DFT results

Q: What does PBE give for CaSnO3 [R-3]?
A: The formation enthalpy is -2.25 eV per atom.

Q: What does PBEsol give for the (110) facet of PdFe3 [#225] (6.2 Å thick film)?
A: The surface formation energy is 2.19 J/m^2.

Task: estimate the SCAN result for a sheet of Ge2SSe [#26] (thickness of 4 layers) (remark: doubtful).
Answer: valence band maximum below the vacuum level 4.91 eV
Experiment gives Ge2SSe (alloy, Pnma) an ionisation energy of 5.6 eV (XPS).

Task: estimate the LDA result for a sheet of In2SeS [#186] (thickness 1 layer) (remark: doubtful).
Answer: valence band maximum below the vacuum level 6.20 eV